Formula, Symmetry, System, Theory, Remark, Result, experimental value
ordered Mg₀.₇₅Zn₀.₂₅F₂, Cmmm, -, SevenNet-l3i5 (machine-learned potential), without LO-TO splitting, highest optical phonon frequency at Γ 492 cm⁻¹, -
GeSiN₂O, Cm, (001) in-plane biaxial strain of -1.5%, DFT (PBE), -, cell parameter a 5.586 Å; cell parameter along the b axis 9.030 Å; cell length c 5.052 Å; ρ_calc 3.772 g/cm^3; average nearest-neighbor distance ⟨d_NN⟩ 1.714 Å; d_min(O–first shell) 1.637 Å, -
ordered RuGe₀.₅Si₀.₅, P4/mmm, (110) in-plane biaxial strain of +2%, WC, -, DOS near E_F (about ±0.2 eV) 0.180 states/eV per atom; Fermi velocity averaged over the Fermi surface 7.524 10⁵ m/s, -
Ti₄AlN₅, R3̄m, -, MACE-MPA-0 (machine-learned potential), without LO-TO splitting, highest optical phonon frequency at Γ 712 cm⁻¹, -
WN₂, Fd3̄m, +1.5% strain applied along the [001] axis, DFT (PBE), doubtful, harmonic mean of the directional hole effective masses 0.227 m_e, -
Ti3Nb2Al3, P63/mcm, -0.75% biaxial strain in the (10-10) plane, DFT (PBEsol), -, volume per atom 17 A^3/atom, -
TiSi, Cmmm, -, DFT (PBEsol), -, cell parameter a 3.621 Å; cell parameter along the b axis 4.108 Å; cell length c 3.791 Å; ρ_calc 4.473 g/cm^3; average nearest-neighbor distance ⟨d_NN⟩ 2.622 Å, TiSi (Pnma): density 4.21 g/cm³ (X-ray)
delafossite CuTaN2, R-3m, -, r2SCAN meta-GGA, -, cell parameter a 3.143 Å; cell length c 17.43 Å; ρ_calc 9.105 g/cm^3; average nearest-neighbor distance ⟨d_NN⟩ 1.912 Å; d_min(N–first shell) 1.850 Å; largest N–ligand distance in the first coordination shell 1.850 Å, "a = 3.136, c = 17.438 Å (powder)"
hexagonal La₂O₃, P3̄m1, +1% strain applied along the [0001] axis, DFT (PBE), without LO-TO splitting, highest optical phonon frequency at Γ 424 cm⁻¹, "unstrained La2O3 (P-3m1): highest zone-centre phonon 408 cm⁻¹ (single crystal, Raman spectroscopy)"
AlBN₂, P3m1, at a pressure of 4 GPa, mBJ, -, effective mass of electrons 0.50 m_e, -
ZnIn₂GeO₆, P6̄m2, -, DFT-LDA, -, cell parameter a 3.371 Å; cell length c 11.81 Å; ρ_calc 6.626 g/cm^3; average nearest-neighbor distance ⟨d_NN⟩ 1.947 Å, -
ordered Cd₀.₂Zn₀.₈Te, I4̄m2, -, DFT-LDA, -, heat of formation -0.4 eV atom⁻¹, -